DFT results

B1 In1 N1 P1 in R3m by r2SCAN => hole effective mass (harmonic mean over directions) 0.247 mₑ
Ge3 Hf3 N8 in Cc by r2SCAN => hole effective mass (harmonic mean over directions) 1.700 mₑ
lithium calcium silicate in I4̄2m, at 10 GPa by PBEsol => hole effective mass (harmonic mean over directions) 1.723 mₑ
Ba2ZrSnO6 in P4/mmm, +3.6% biaxial strain in the (110) plane by PBEsol => hole effective mass (harmonic mean over directions) 1.218 mₑ, E_strain 33.67 meV/atom, half-trace of the in-plane stress tensor (compression negative) 9.995 GPa
CdGa2S4 in Cccm by PBEsol (remark: doubtful) => hole effective mass (harmonic mean over directions) 0.966 mₑ; vs lab value: CdGa2S4 (I-4): hole mass = 0.59 m_e (single crystal, 10 K, analysis of measured exciton spectra)
In2SeS in P-6m2, -2% biaxial strain in the (0001) plane by vdW-DF-C09 => hole effective mass (harmonic mean over directions) 0.226 mₑ, E_strain 5.695 meV/atom, half-trace of the in-plane stress tensor (compression negative) -1.766 GPa
Bi1 Li2 O6 Sb1 in R3, -1.6% (0001) biaxial strain by PBEsol (remark: doubtful) => hole effective mass (harmonic mean over directions) 4.088 mₑ
alpha-quartz silica, at 3 GPa by GLLB-SC (remark: doubtful) => hole effective mass (harmonic mean over directions) 3.197 mₑ
B2 Li1 Na1 O4 in I4̄, uniaxially strained by -1.2% along [110] by SCAN => hole effective mass (harmonic mean over directions) 3.572 mₑ
Ba1 Hf2 O6 Pb1 in Pmm2 by r2SCAN (remark: doubtful) => hole effective mass (harmonic mean over directions) 1.608 mₑ
Ba2 In1 Se5 Y1 in Cmc2₁, +1% biaxial strain in (001), no Poisson relaxation by LDA => hole effective mass (harmonic mean over directions) 0.498 mₑ
lithium antimonate in R3̄, cell parameters taken from LiBiO₃ by r2SCAN => hole effective mass (harmonic mean over directions) 3.623 mₑ
Cl1 Cu3 S3 Te1 in R3m, +4.5% shear deformation between [11̄00] and [112̄0] by PBEsol (remark: doubtful) => hole effective mass (harmonic mean over directions) 0.826 mₑ
RbAu3S2 in C2/m, -2.25% uniaxial strain along [010] by r2SCAN (remark: doubtful) => hole effective mass (harmonic mean over directions) 0.376 mₑ, E_strain 7.347 meV/atom
As2 In7 P5 in R3m, uniaxially strained by -2.4% along [0001] by PBEsol (remark: doubtful: the gap is so narrow that the bands may be inverted) => hole effective mass (harmonic mean over directions) 0.072 mₑ
Al3 As2 Ga3 Sb4 in Cm, -0.8% (100) biaxial strain by MS2 => hole effective mass (harmonic mean over directions) 0.192 mₑ